Computed values

Sc5Co4Ge (space group P4/mmm) / r²SCAN / lowest optical phonon at the zone centre (negative if imaginary) 68.71 cm⁻¹
Au3Cu3Sn2 (space group Pmmm) / GGA-PBEsol / volume 16.2 Å³ per atom
C4H9Cl2F3O3PTeSb (space group P2_1/c) / r2SCAN+D3(BJ)-ATM / formation energy -0.72 eV per atom
Zr2N2Te (space group P-3m1), -0.75% strain applied along the [11-20] axis / GGA-PBEsol / density of states within about 0.2 eV of the Fermi level 0.138 states/eV per atom / energy relative to the unstrained cell 0.528 meV/atom / uniaxial stress, positive in tension -1.274 GPa
V4GaS8 (space group F-43m), -1.5% biaxial strain in the (001) plane / r²SCAN / volume 16.9 Å³ per atom [expt.: unstrained V4GaS8 (F-43m): volume = 17.34 Å³/atom (diffraction)]
Be5Fe (space group F-43m), +3% uniaxial strain along [001], other dimensions held / TM / net magnetic moment 0.27 μB per atom
CuGa2S4 (space group P-3m1), lattice fixed to that of CrGa2S4 / r2SCAN-L / density of states within about 0.2 eV of the Fermi level 0.445 states/eV per atom
Ti3Sn2S3Se7 (space group P3m1), lattice fixed to that of Hf3Sn2S3Se7 / HSE / calculated smallest direct gap 0.859 eV
CrZr2NbN4 (space group I-4m2) / PET-OMat-S (machine-learned potential) / lowest optical phonon at the zone centre (negative if imaginary) 87.79 cm⁻¹
TaRuCo2 (space group P4/mmm), +1.2% strain applied along the [100] axis / LDA / volume 12.3 Å³ per atom
YPd5Al4 (space group P4/mmm), +1.5% strain applied along the [100] axis / HISS (remark: doubtful: differences from other cells or methods may come from unequal k-meshes, smearings or other settings) / energy relative to the unstrained cell 0.491 meV/atom / uniaxial stress, positive in tension 0.545 GPa
TiCr2AlC2 (space group P63/mmc), -1% uniaxial strain along [0001] / HSE / calculated band gap 0.00 eV